{"compound": "HfVI6", "space_group": "C2/m", "method": "r2SCAN+D3(BJ)-ATM", "highest spin moment of any atom [μ_B]": 2.635}
{"compound": "CsCl-type FeAl", "method": "LDA", "mean density of states in a window of roughly ±0.2 eV centred on E_F [states/eV per atom]": 1.158, "⟨v_F⟩ [10⁵ m/s]": 3.074, "spin polarization P close to the Fermi level [%]": -62.12, "highest spin moment of any atom [μ_B]": 0.691, "experimental value": "ordered moment 0 μB (for Fe)"}
{"compound": "LaScSe3", "space_group": "Pnma", "method": "r2SCAN", "conduction-band effective mass [m_0]": 0.87}
{"compound": "LaNi", "space_group": "R-3m", "method": "r2SCAN", "volume per atom [Å³/atom]": 26.2}
{"compound": "Ta8Co2SiGe", "space_group": "P422", "method": "r2SCAN", "mean density of states in a window of roughly ±0.4 eV centred on E_F [states/eV per atom]": 0.788, "frequency of the highest optical mode at Γ in the computed cell [cm-1]": 438.9, "ΔH_mix relative to Ta4CoSi (I422) and Ta4CoGe (I422) [meV per atom]": -2.436}
{"compound": "RuIr2Ag", "space_group": "P3m1", "method": "PBEsol", "mean density of states in a window of roughly ±0.2 eV centred on E_F [states/eV per atom]": 1.142, "⟨v_F⟩ [10⁵ m/s]": 3.469, "G_VRH [GPa]": 98.59, "aggregate Young's modulus Y (VRH) [GPa]": 263.5, "C11 [GPa]": 482.9, "C12 [GPa]": 195.2}
{"compound": "MgSbO3", "space_group": "R-3", "method": "LDA", "reciprocal of the direction-averaged inverse hole effective mass [m_0]": 1.909}
{"compound": "MgCo2Al3", "space_group": "P4/mmm", "method": "MACE-MPA-0 (machine-learned potential)", "remark": "without LO-TO splitting", "highest phonon wavenumber at q = 0 (without LO–TO splitting) [cm-1]": 332}
{"compound": "AlInNb2O8", "space_group": "Cm", "method": "r2SCAN", "longitudinal wave velocity of the polycrystalline aggregate [km s⁻¹]": 7.252, "v_t (polycrystal) [km s⁻¹]": 3.450, "θ_D from elastic constants [K]": 490.4}
{"compound": "Sn3Te5Se", "space_group": "R3", "method": "LDA", "mean density of states in a window of roughly ±0.4 eV centred on E_F [states/eV per atom]": 0.498, "G_VRH [GPa]": 13.47, "aggregate Young's modulus Y (VRH) [GPa]": 37.31, "frequency of the highest optical mode at Γ in the computed cell [cm-1]": 157.8, "ΔH_mix relative to SnSe2 (P-3m1) and SnTe2 (P-3m1) [meV per atom]": 12.73, "Poisson's ratio (Voigt–Reuss–Hill average)": 0.385}
{"compound": "chalcopyrite MgSiP2", "space_group": "I-42d", "method": "SCAN+rVV10", "remark": "doubtful: it includes the strain energy of another functional's geometry", "ΔE_f [eV per atom]": -0.52}
{"compound": "CoAuCu", "space_group": "P3m1", "method": "HSE06", "volume per atom [Å³/atom]": 14.6}
{"compound": "KBeP", "space_group": "P63/mmc", "method": "LDA", "remark": "doubtful: it includes the strain energy of another functional's geometry", "ΔE_f [eV per atom]": -0.46}
{"compound": "Ru2CdAl3", "space_group": "Cmmm", "method": "PBEsol+DMFT", "largest long-lived d-shell local moment in the paramagnetic state [μ_B]": 0.070, "maximum instantaneous local moment of a d shell [μ_B]": 1.377, "ratio of the quasiparticle effective mass to the band mass": 1.115}
{"compound": "BaSrFe2Rh2P4", "space_group": "C222", "method": "rev-vdW-DF2", "mean density of states in a window of roughly ±0.4 eV centred on E_F [states/eV per atom]": 0.474, "ΔH_mix relative to BaFeRhP2 (I-4m2) and SrFeRhP2 (I-4m2) [meV per atom]": 7.100}
{"compound": "Sn2Se5", "space_group": "C2/m", "method": "BEEF-vdW", "conduction-band effective mass [m_0]": 0.23}
{"compound": "HfSb2", "space_group": "P4/nmm", "system": "+2.25% shear strain between [110] and [001]", "method": "r2SCAN", "remark": "without LO-TO splitting", "highest phonon wavenumber at q = 0 (without LO–TO splitting) [cm-1]": 198}
{"compound": "Rb2SO2F4", "space_group": "I4/mmm", "method": "SevenNet-0 (machine-learned potential)", "G_VRH [GPa]": 7.27, "aggregate Young's modulus Y (VRH) [GPa]": 18.96, "Poisson's ratio (Voigt–Reuss–Hill average)": 0.305, "longitudinal wave velocity of the polycrystalline aggregate [km s⁻¹]": 2.873, "v_t (polycrystal) [km s⁻¹]": 1.522, "θ_D from elastic constants [K]": 192.2}
{"compound": "La2Ag3Cu", "space_group": "Cm", "method": "PBEsol", "mean density of states in a window of roughly ±0.2 eV centred on E_F [states/eV per atom]": 0.783, "G_VRH [GPa]": 16.33, "aggregate Young's modulus Y (VRH) [GPa]": 45.46, "orientationally averaged unscreened plasma frequency [eV]": 3.909, "⟨ρλ⟩ (orientational average) [10⁻¹⁶ Ω m²]": 14.19, "Poisson's ratio (Voigt–Reuss–Hill average)": 0.392}
{"compound": "Sc2YAlO6", "space_group": "R-3", "method": "r2SCAN", "mass density [g/cc]": 4.261, "average nearest-neighbor distance [Å]": 1.995, "lattice parameter along the a axis [Å]": 5.467, "c-axis length [Å]": 13.63, "⟨d⟩ from the Sc site to its 6 NNs [Å]": 2.148}
{"compound": "CdMg3O4", "space_group": "P-4m2", "method": "r2SCAN", "ΔE_f [eV per atom]": -2.40}
{"compound": "CdZrGeO5", "space_group": "C2/c", "method": "r2SCAN", "remark": "without LO-TO splitting", "highest phonon wavenumber at q = 0 (without LO–TO splitting) [cm-1]": 860}
{"compound": "InGaTe2", "space_group": "P3m1", "system": "-2.4% isotropic strain within the (0001) plane", "method": "HSE06+D3(BJ)", "volume per atom [Å³/atom]": 30.1}
{"compound": "Cs2MgI4", "space_group": "I4/mmm", "method": "BLYP", "G_VRH [GPa]": 4.06, "aggregate Young's modulus Y (VRH) [GPa]": 10.49, "C11 [GPa]": 14.16, "C12 [GPa]": 3.84, "C13 [GPa]": 6.02}
{"compound": "YLuO3", "space_group": "Pnma", "method": "HSE06", "calculated lowest direct bandgap [eV]": 6.110}
{"compound": "TiMo2Si2C5", "space_group": "P3m1", "method": "PET-MAD-S 1.6 (machine-learned potential)", "remark": "without LO-TO splitting", "highest phonon wavenumber at q = 0 (without LO–TO splitting) [cm-1]": 817}
{"compound": "AlB2-type ScZn2", "method": "PBEsol", "⟨ρλ⟩ (orientational average) [10⁻¹⁶ Ω m²]": 8.977, "bulk resistivity × MFP, basal plane [10⁻¹⁶ Ω m²]": 11.45, "ρ_0λ along c [10⁻¹⁶ Ω m²]": 6.268, "Poisson's ratio (Voigt–Reuss–Hill average)": 0.230, "longitudinal wave velocity of the polycrystalline aggregate [km s⁻¹]": 5.303, "v_t (polycrystal) [km s⁻¹]": 3.141}
{"compound": "Fe6CoNi3", "space_group": "Amm2", "method": "EAM (force field)", "θ_D from elastic constants [K]": 345.1}
{"compound": "ScF3", "space_group": "P-3m1", "method": "r2SCAN", "volume per atom [Å³/atom]": 12.0, "experimental value": "ScF3 (Pm-3m): volume 16.15 Å³/atom (300 K, diffraction)"}
{"compound": "Sc4Ga3N7", "space_group": "R3m", "system": "with the lattice vectors of Sc4In3N7", "method": "GW (G0W0@r2SCAN)", "calculated band gap E_g [eV]": 1.60}
{"compound": "Rb2LiAlF6", "space_group": "P-3m1", "system": "-3% biaxial strain in the (11-20) plane, other dimensions held", "method": "PET-MAD-S 1.6 (machine-learned potential)", "lowest optical-branch frequency at the BZ center (negative for an imaginary mode) [cm-1]": 70.15}
{"compound": "La2AlInO6", "space_group": "R-3", "method": "r2SCAN", "remark": "without LO-TO splitting", "highest phonon wavenumber at q = 0 (without LO–TO splitting) [cm-1]": 705}